{"formula": "Sr2BiSbO4BrCl", "sg": "Pm", "xc": "DFT-PBEsol", "theoretical smallest direct gap [eV]": 3.654}
{"formula": "Li₃MoO₃Cl₃", "sg": "R3", "xc": "hybrid DFT (HSE06)", "theoretical smallest direct gap [eV]": 4.053}
{"formula": "C₁₆H₁₀ZnN₄O₂", "sg": "P-1", "xc": "HSE06+D3", "theoretical smallest direct gap [eV]": 3.509}
{"formula": "Mg₂Hg₃SeSTe₃", "sg": "C222₁", "xc": "hybrid DFT (HSE06)", "theoretical smallest direct gap [eV]": 1.027, "hole mass (harmonic mean over directions) [m_e]": 0.264}
{"formula": "CdHgZn₄Se₆", "sg": "P3m1", "xc": "B1WC", "theoretical smallest direct gap [eV]": 1.089}
{"formula": "Cs2LiRhF6", "sg": "Fm-3m", "xc": "DFT-PBEsol", "theoretical smallest direct gap [eV]": 1.781}
{"formula": "C₂H₆Zn", "sg": "P2₁/c", "case": "under 3 GPa", "xc": "DFT (LDA)", "theoretical smallest direct gap [eV]": 4.337}
{"formula": "MgBe₃Ge₄P₈", "sg": "C2", "xc": "hybrid DFT (HSE06)", "theoretical smallest direct gap [eV]": 1.857, "hole mass (harmonic mean over directions) [m_e]": 0.318}
{"formula": "CaGe4O4", "sg": "I41/amd", "xc": "hybrid DFT (HSE06)", "theoretical smallest direct gap [eV]": 1.249}
{"formula": "α-V2O5", "sg": "Pmmn", "case": "+0.75% shear strain between [010] and [001]", "xc": "revPBE0", "theoretical smallest direct gap [eV]": 4.351, "observed": "unstrained V2O5 (Pmmn): smallest direct gap = 2.3 eV (powder, diffuse reflectance)"}
{"formula": "Hf₃S₅Se", "sg": "Cm", "case": "under +0.75% shear between [010] and [100]", "xc": "PBEsol0", "theoretical smallest direct gap [eV]": 2.511, "observed": "unstrained Hf3S5Se (alloy, P-3m1): band gap = 1.73 eV (300 K, optical absorption edge)"}
{"formula": "Cu₂InAlS₂Se₂", "sg": "P1", "case": "under 1.5 GPa", "xc": "hybrid DFT (HSE06)", "theoretical smallest direct gap [eV]": 1.853, "hole mass (harmonic mean over directions) [m_e]": 0.487}
{"formula": "Al₄SiC₄", "sg": "P6₃mc", "case": "uniaxial strain ∥ [0001]: -1%", "xc": "r2SCANh", "theoretical smallest direct gap [eV]": 2.744, "observed": "unstrained Al4SiC4 (hexagonal wurtzite-type Al4SiC4, P63mc): smallest direct gap = 3.2 eV (phase modulated spectroscopic ellipsometry)"}
{"formula": "La₂CF₂", "sg": "R-3m", "xc": "HSE06+D3(BJ)", "theoretical smallest direct gap [eV]": 1.481}
{"formula": "Ba6SnO8", "sg": "Fm-3m", "case": "+3% biaxial strain in the (001) plane, other dimensions held", "xc": "hybrid DFT (HSE06)", "theoretical smallest direct gap [eV]": 2.789, "mean in-plane stress, positive in tension [GPa]": 4.596}
{"formula": "ZnGaNO", "sg": "Pca2₁", "xc": "mTASK", "theoretical smallest direct gap [eV]": 2.410}
{"formula": "MgHg₃S₄", "sg": "R3m", "xc": "r2SCAN0", "theoretical smallest direct gap [eV]": 1.761}
{"formula": "PbZnSSe", "sg": "R3m", "xc": "hybrid DFT (HSE06)", "theoretical smallest direct gap [eV]": 1.750}
{"formula": "InCuGeS₃", "sg": "Ama2", "case": "fixed InCuSnS₃ cell", "xc": "optB88-vdW", "theoretical smallest direct gap [eV]": 0.845}
{"formula": "C₂₂H₁₇N", "sg": "C2", "case": "under 4 GPa", "xc": "non-SCC DFTB+LJ (tight binding)", "theoretical smallest direct gap [eV]": 3.535}
{"formula": "C₁₈H₄Cl₄As₄S₄", "sg": "P-1", "xc": "RS-DDH", "theoretical smallest direct gap [eV]": 2.132}
{"formula": "cubic perovskite barium titanate", "case": "under 4 GPa", "xc": "DFT (LDA)", "theoretical smallest direct gap [eV]": 1.878, "observed": "BaTiO3 (Pm-3m) at ambient pressure: band gap = 3.41 eV (thermal gap from high-temperature equilibrium conductivity (above 600 C), conductivity minimum vs PO2)"}
{"formula": "LiAg₂PSe₄", "sg": "I-4", "xc": "hybrid DFT (HSE06)", "theoretical smallest direct gap [eV]": 2.160}
{"formula": "BeCd₃TeS₃", "sg": "Amm2", "xc": "hybrid DFT (HSE06)", "theoretical smallest direct gap [eV]": 2.021, "median energy of the optical transitions [eV]": 6.632}
{"formula": "Ba2Bi2O5", "sg": "P21/c", "case": "+1.5% uniaxial strain along [010]", "xc": "hybrid DFT (HSE06)", "theoretical smallest direct gap [eV]": 3.018}
{"formula": "AgGaSe₂O₈", "sg": "C2/m", "case": "under uniaxial strain of +3.6% in the [001] direction, other dimensions fixed", "xc": "HSE12s", "theoretical smallest direct gap [eV]": 4.030}
{"formula": "Si₇GeSn₆", "sg": "Imm2", "case": "under 2 GPa", "xc": "hybrid DFT (HSE06)", "theoretical smallest direct gap [eV]": 0.296}
{"formula": "LiAlSnSe₄", "sg": "I-4", "xc": "EV93", "theoretical smallest direct gap [eV]": 2.264}
{"formula": "C6Al2Cl10N2S4", "sg": "P-1", "case": "at 1.5 GPa", "xc": "HSE06+D3(BJ)", "theoretical smallest direct gap [eV]": 1.499, "hole mass (harmonic mean over directions) [m_e]": 3.547}
{"formula": "Pb₂HfZrO₆", "sg": "P4/mmm", "case": "fixed Pb₂HfTiO₆ cell", "xc": "hybrid DFT (HSE06)", "theoretical smallest direct gap [eV]": 3.436}
{"formula": "C₅F₃BrOS", "sg": "P2₁/c", "xc": "DD-r2SCANH+SOC", "theoretical smallest direct gap [eV]": 6.152}
{"formula": "MgHgZn₂S₃Se", "sg": "Cm", "xc": "DFT (r2SCAN)", "theoretical smallest direct gap [eV]": 1.562}